C15 LuAl₂, constrained to the ScAl₂ lattice by PET-OMat-S (machine-learned potential) (remark: without LO-TO splitting) → ω_max(Γ) 460 cm-1
AgAuCuIn [P3m1] by PET-MAD-S 1.6 (machine-learned potential) (remark: without LO-TO splitting) → ω_max(Γ) 197 cm-1
BaTiF₆ [P2/m] by PET-MAD-S 1.6 (machine-learned potential) (remark: without LO-TO splitting) → ω_max(Γ) 544 cm-1
TiAs [Fm3̄m], biaxially strained by -3% in the (001) plane by optB88-vdW (remark: without LO-TO splitting) → ω_max(Γ) 308 cm-1
WTe2, sheet, +0.5% biaxial strain in its plane by Stillinger-Weber (force field) (remark: without LO-TO splitting) → ω_max(Γ) 264 cm-1
Sn₂PbSeTe₂ [P3m1] by LDA (remark: without LO-TO splitting) → ω_max(Γ) 145 cm-1
1T-HfSe2 [P-3m1], -0.5% biaxial strain in the (0001) plane by LDA (remark: without LO-TO splitting) → ω_max(Γ) 222 cm-1
InSe [R3m], +1.5% biaxial strain in the (0001) plane, other dimensions held by PBE+D3(BJ) (remark: without LO-TO splitting) → ω_max(Γ) 217 cm-1 [experimental value: unstrained InSe (gamma (layered), R3m): highest zone-centre phonon = 227 cm⁻¹ (Raman)]
Si3C [P-4m2], +1.2% biaxial strain in the (001) plane by LDA (remark: without LO-TO splitting) → ω_max(Γ) 626 cm-1
willemite-II Si₃N₄, 8 GPa by SevenNet-0 (machine-learned potential) (remark: without LO-TO splitting) → ω_max(Γ) 954 cm-1 [experimental value: Si3N4 (P63/m) at ambient pressure: highest zone-centre phonon = 1047 cm⁻¹ (Raman)]
CdPbS2 [P3m1] by PBE+D3(BJ) (remark: without LO-TO splitting) → ω_max(Γ) 270 cm-1
ThCN [C2/m], biaxially strained by -2% in the (100) plane by PBEsol (remark: without LO-TO splitting) → ω_max(Γ) 1839 cm-1
CaCuP [P6₃/mmc], [0001] axis strained by +3%, remaining dimensions unchanged by PET-OMAD-S (machine-learned potential) (remark: without LO-TO splitting) → ω_max(Γ) 294 cm-1
K₃Cl₂Br [P3̄m1], biaxially strained by +2% in the (0001) plane by PBEsol (remark: without LO-TO splitting) → ω_max(Γ) 141 cm-1
Ru₃Cu₂NiAl₆ [Cmmm] by PET-OMat-S (machine-learned potential) (remark: without LO-TO splitting) → ω_max(Γ) 408 cm-1
wurtzite ZnO [P63mc], -2.4% biaxial strain in the (0001) plane, other dimensions held by SevenNet-l3i5+D3(BJ) (machine-learned potential) (remark: without LO-TO splitting) → ω_max(Γ) 568 cm-1 [experimental value: ZnO (P63mc): highest zone-centre phonon = 552 cm⁻¹ (the silent B1 mode, at 10 K, by inelastic neutron scattering, on a single crystal)]